Simulation summary

La2PdO2 [I4/mmm, No. 139], (100) face, 5.9 Å thin film | vdW-DF2 (remark: doubtful: it includes the strain energy of another functional's geometry) | specific surface energy: 1.04 J/m2
InAl2N3 [Imm2, No. 44] | DD-r2SCANH | calculated width of the largest electronic gap close to EF: 3.534 eV | calculated HOMO-LUMO gap: 3.534 eV
MnCu6Ga [Amm2, No. 38], cadmium replacing gallium, substituted fraction x = 1/4 | PBEsol | electronic density of states near the Fermi level (within about 0.4 eV): 0.412 states/eV per atom | total magnetization of the cell: 0.074 μ_B | largest single-site spin moment (m_max): 3.650 μ_B
Sr3AlO4F [I4/mcm], La substituting for Sr (10-fold site), 1 in 12 | DD-PBE0 (remark: doubtful) | total magnetization of the cell: 0.500 μ_B | largest single-site spin moment (m_max): 0.183 μ_B
La2Ag3Zn4In [P-4m2, No. 115], neutral antisite lanthanum on the zinc sublattice (site 1 of 3), 30-atom cell, μi = μi(pure element) | MACE-MPA-0 (machine-learned potential) | energy of formation: 0.90 eV
CoNi3 [P4/mmm] | LDA | electronic density of states near the Fermi level (within about 0.2 eV): 1.201 states/eV per atom | mean carrier speed at the Fermi energy: 2.832 10⁵ m/s | degree of spin polarisation around EF: -69.96 % | largest single-site spin moment (m_max): 1.663 μ_B; vs expt.: CoNi3 (alloy, Fm-3m): ordered moment 1.9 μB (for Co, neutron diffuse scattering)
V3WAl2C2 [P3m1] | SOGGA (remark: doubtful: it includes the strain energy of another functional's geometry) | E_form: -0.46 eV per atom
CeRu2Ge2 [I4/mmm, No. 139], neutral cerium-site vacancy, calculated in a cell of 25 atoms | PBEsol | avg. 1NN radial relaxation around the defect (+ outward, − inward): 0.008 Å | greatest distance moved by any host atom: 0.058 Å